Simulation summary

With r2SCAN+rVV10, we obtain for AgCd3(H2PO3)8·4H2O [P1] a volume of 10 Å³ per atom.
Calculations on LaCu3 [Cmcm] with r²SCAN yield a volume of 18 Å³ per atom.
Calculations on Rb3W2N5 [I4_1] with r²SCAN yield a volume of 21 Å³ per atom.
Calculations on Ag24FeSb7O32 [P1] with r²SCAN yield a volume of 14 Å³ per atom.
Calculations on Nd2W3O12 [C2/c] with HSE yield a volume of 15 Å³ per atom. Measurements on it find a volume of 14.36 Å³/atom (293 K, diffraction).
With r²SCAN, we obtain for Ti2IrGa3 [P6_3/mmc] a volume of 15 Å³ per atom.
Calculations on Fe2Ga3 [P-3m1] with r²SCAN yield a volume of 15 Å³ per atom.
Calculations on MgTi5O10 [P2_1] with r2SCAN+U yield a volume of 12 Å³ per atom.
With r²SCAN, we obtain for CuSbF6 [R-3] a volume of 15 Å³ per atom.
Calculations on TlNiS [P2_1/c] with LDA yield a volume of 19 Å³ per atom.
Calculations on Ba2HoCu2CoO7 [Pmc2_1] with r2SCAN+U yield a volume of 14 Å³ per atom.
With rev-vdW-DF2, we obtain for InSeS [P21/c] a volume of 26 Å³ per atom.